| Compound | Symmetry | Case | Functional | Remark | Result | experimental value |
|---|---|---|---|---|---|---|
| ordered Cd0.5Hg0.5S(100) surface | Pmn21, no. 31 | 4.2 Å film | RPBE | doubtful: it includes the strain energy of another functional's geometry | surface energy 0.08 J/m2 | - |
| ThCr2Si2 | I4/mmm | Hf substituting for Th, 1 in 5 | optB88-vdW | - | density of states within about 0.4 eV of the Fermi level 0.827 states/eV per atom; net spin moment of the cell 0.001 μB; largest spin moment on one atom 2.061 μB | - |
| HfZrSe2Te2 | C2/m, no. 12 | atomically thin sheet, 1 layer | rev-vdW-DF2 | doubtful | density of states within about 0.2 eV of the Fermi level 0.139 states/eV per atom | - |
| In4NP3 | R3m | (11-20) surface, 4.1 Å film | DFT-PBE | - | ionization energy 5.42 eV | - |
| LuVAs2Cl2 | Pm, no. 6 | atomically thin sheet, 1 layer | PBE+D3(BJ) | - | cleavage energy 0.34 J/m2 | - |
| HgGaAlTe4 | C2, no. 5 | - | DFT-PBEsol | - | lattice constant a 8.629 Å; lattice constant b 11.84 Å; lattice constant c 6.105 Å; density 6.075 g/cm³; mean distance to the nearest neighbour 2.661 Å; mean distance from Hg to its 4 nearest neighbours 2.816 Å | - |
| B20 AlPt | P213 | (001) surface, 7.3 Å film | DFT (r2SCAN) | - | density of states within about 0.2 eV of the Fermi level 0.325 states/eV per atom | - |
| ordered W0.5Mo0.5Se2 | P-6m2, no. 187 | substitutional antimony impurity at the selenium site (next to 3 Mo), 1 in 16 | PBE+D3(BJ) | doubtful | net spin moment of the cell 0.329 μB; largest spin moment on one atom 0.036 μB | - |
| chalcopyrite CuAlSe2 | I-42d | neutral Cu-on-Al antisite, 32-atom cell | DFT-PBEsol | - | mean outward shift of the defect site's first shell of neighbours -0.034 Å; largest shift of a host atom 0.086 Å | - |
| α-Ta2C(10-10) surface | P-3m1, no. 164 | 13.4 Å film | DFT (LDA) | - | work function 3.92 eV | - |
| 2H-TaS2 | - | atomically thin sheet, 2 layers | WC | - | work function 6.03 eV | TaS2 (P63/mmc): work function 5.6 eV |
| ordered Mg0.5Zn0.5O | P3m1, no. 156 | - | DFT-PBE | - | calculated widest gap near the Fermi level 1.841 eV; calculated gap between filled and empty levels 1.841 eV | Mg0.5Zn0.5O (alloy): band gap 4.5 eV (film) |
| Zn4S3Se | Cm | (010) surface, 5.8 Å film | DFT-PBEsol | - | ionization energy 6.12 eV | - |
| ZnAl2SiO6 | P-3m1 | Nb substituting for Si, 1 in 4 | DFT (LDA) | doubtful: the moment doesn't fit the electron count, so bands are partly filled on this k-mesh | net spin moment of the cell 1.193 μB; largest spin moment on one atom 0.910 μB | - |
| VOCl | - | Se substituting for Cl in a sheet, 12.5% Se | DFT-PBEsol | doubtful | work function 5.28 eV | - |
| ordered Cd0.75Zn0.25Se | Pmm2, no. 25 | - | Stillinger-Weber (force field) | - | volume 26.4 Å³/atom | - |
| ZnS2 | Pa-3 | (001) surface, 12.0 Å film | DFT-PBE | - | calculated smallest direct gap 1.864 eV | - |
| MoReS4 | Pmma, no. 51 | - | DFT (LDA) | - | density of states within about 0.4 eV of the Fermi level 0.408 states/eV per atom | - |
| TaNb2C3(10-10) surface | P-3m1, no. 164 | 8.2 Å film | DFT-PBE | - | mean distance to the nearest neighbour 2.093 Å; distance between the film's outermost nuclei 7.013 Å; shortest distance between two atoms 2.019 Å | - |
| trigonal Te | P3121 | - | PBE+D3(BJ) | doubtful | lattice constant a 4.326 Å | a = 4.457, c = 5.927 Å (A8, hexagonal, 298 K) |
| InSbSeTe2 | R3m | - | PBE+D3(BJ) | - | lattice constant a 4.180 Å; lattice constant c 28.72 Å | - |
| ordered Hf0.5Ti0.5N(11-20) surface | P-6m2, no. 187 | 7.6 Å film | DFT-PBE | - | mean distance to the nearest neighbour 2.080 Å; distance between the film's outermost nuclei 6.132 Å; shortest distance between two atoms 1.962 Å | - |
| Co23B6 | Fm-3m, no. 225 | neutral native boron interstitial, 29-atom cell, Co-rich | DFT-PBE | - | defect formation energy 0.87 eV | - |
| layered LiMoO2 | R-3m | (11-20) surface, 5.5 Å film | DFT-PBEsol | - | ionization energy 3.15 eV | - |
| LiMnAsO4 | I-4 | - | PET-OMat-S (machine-learned potential) | - | lowest optical phonon at the zone centre (negative if imaginary) 161.2 cm⁻¹ | - |
| ScNbPS2 | R3m, no. 160 | atomically thin sheet, 1 layer | PBE+D3(BJ) | - | energy of formation -1.21 eV/atom | - |
| YAlO3 | R-3c, no. 167 | - | B3LYP | - | calculated widest gap near the Fermi level 7.168 eV; calculated gap between filled and empty levels 7.168 eV | - |
| Cs2CdClF3 | Immm, no. 71 | - | PBE+D3(BJ) | doubtful: the cell and its end members may not have kept one structure | energy of mixing from Cs2CdCl4 and Cs2CdF4 in the I4/mmm structure 94.20 meV/atom | - |
| ordered Al0.5Ga0.5P | P4/mmm, no. 123 | neutral aluminum antisite on the phosphorus site (next to 4 Al and 2 Ga), 32-atom cell | DFT-PBEsol | - | density of states within about 0.4 eV of the Fermi level 0.354 states/eV per atom | - |
| Y2O3(0001) surface | R-3c, no. 167 | 12.7 Å film | DFT-PBEsol | - | calculated band gap 2.38 eV | bulk Y2O3 (Ia-3): band gap 5.6 eV (approximate) |
| B1 BaSe(001) surface | - | 9.9 Å film | HSE06+D3(BJ) | - | calculated smallest direct gap 2.748 eV | bulk BaSe (NaCl type, Fm-3m): smallest direct gap 3.66 eV (single crystal, 2 K, direct gap at X point) |
| TaNbCN(010) surface | Cm, no. 8 | 6.0 Å film | DFT (r2SCAN) | - | work function 4.30 eV | - |